DFT results

InGa3As2Sb2 in R3m
functional: vdW-DF2
atomic volume: 31.3 A^3/atom

ordered AgI₀.₂₅Cl₀.₇₅ in Pm3̄m, no. 221
functional: DFT-LDA
electron effective mass: 0.23 mₑ

HfV₂N in P4/nmm, no. 129
functional: HSE06 hybrid DFT
density of states within about 0.2 eV of the Fermi energy: 0.669 states/eV per atom

ordered GaP₀.₄As₀.₆ in I4̄m2, no. 119
functional: B1WC
theoretical min. direct gap: 1.759 eV
expt.: GaP0.4As0.6 (alloy, F-43m): band gap 1.91 eV (300 K)

Hg₇S₃SeTe₃ in R3m, no. 160
functional: DFT (PBEsol)
remark: without LO-TO splitting
top zone-centre optical mode: 263 cm^-1

ReWS3Se in P3m1
functional: DFT-LDA
density of states within about 0.2 eV of the Fermi energy: 0.387 states/eV per atom

KLaO₂ in P6₃/mmc, no. 194
functional: DFT (PBEsol)
εs: 17.9

CaPdZnGa₂ in I4̄m2, no. 119
functional: SCAN
remark: doubtful: it includes the strain energy of another functional's geometry
enthalpy of formation: -0.59 eV atom⁻¹

Mg₂CdZn₂S₅ in R3m, no. 160
functional: PET-OMat-S (machine-learned potential)
atomic volume: 22.5 A^3/atom

PtSnSeS2 in C2/m, -2.25% biaxial strain in the (010) plane
functional: rVV10
lowest zone-center optical phonon frequency (negative if imaginary): 27.10 cm^-1

CaZrSn₂O₇ in C2, no. 5
functional: MACE-MPA-0 (machine-learned potential)
atomic volume: 15.8 A^3/atom

Y₂ScAl₆ in P6/mmm, no. 191
functional: LAK
atomic volume: 20.3 A^3/atom

InSbO₃ in R3m, no. 160, pressurized to 1.5 GPa
functional: DFT-LDA
theoretical min. direct gap: 3.560 eV

La₂CN₂O₂ in P3̄m1, no. 164
functional: HSE06+BSE
remark: doubtful
binding energy of the first direct exciton: 0.774 eV
refractive index at 589 nm including excitonic effects: 2.089

Ga₄N₂PAs in P3m1, no. 156
functional: r2SCAN+SOC
atomic volume: 16.1 A^3/atom

Ba₄In₃Ga₃Si₂ in Imm2, no. 44
functional: WC
enthalpy of formation: -0.49 eV atom⁻¹

V₂W₂O₁₁ in R3̄m, no. 166, in the Ta₂W₂O₁₁ lattice
functional: TASK
theoretical band gap Eg: 1.19 eV

Ag2Sc2S3Se in C2, +2% biaxial strain in the (001) plane, other dimensions held
functional: PET-OMAD-S (machine-learned potential)
strain-induced change in total energy: 7.252 meV atom⁻¹
average in-plane stress (tensile positive): 2.337 GPa

HfRuNiSi₂ in I4̄m2, no. 119
functional: r2SCAN+rVV10
enthalpy of formation: -0.76 eV atom⁻¹

Cd₄S₂SeTe in P4̄m2, no. 115
functional: DFT (PBEsol)
remark: doubtful
reciprocal of the direction-averaged inverse hole effective mass: 0.172 mₑ

Ge₄Se₂STe in Cmmm, no. 65
functional: SevenNet-l3i5 (machine-learned potential)
lowest zone-center optical phonon frequency (negative if imaginary): -99.93 cm^-1

Na₂InGaH₄ in Amm2, no. 38, +1.6% strain applied along the [001] axis
functional: r2SCAN meta-GGA
lowest zone-center optical phonon frequency (negative if imaginary): -44.92 cm^-1

AlYO₃ in P2₁/m, no. 11
functional: r2SCAN meta-GGA
lowest zone-center optical phonon frequency (negative if imaginary): -300.1 cm^-1
direction-averaged optical dielectric constant: 3.379
n∞ (orientational average): 1.838
expt.: AlYO3 (Pnma): refractive index 1.95 (single crystal, at 370 nm, Ce-activated); AlYO3 (orthorhombic distorted perovskite (Pbnm), Pnma): electronic permittivity 3.625 (single crystal, along b, 300 K, spectroscopic ellipsometry)

ZrTiCu in P4/mmm, no. 123
functional: SevenNet-l3i5 (machine-learned potential)
enthalpy of formation: -0.12 eV atom⁻¹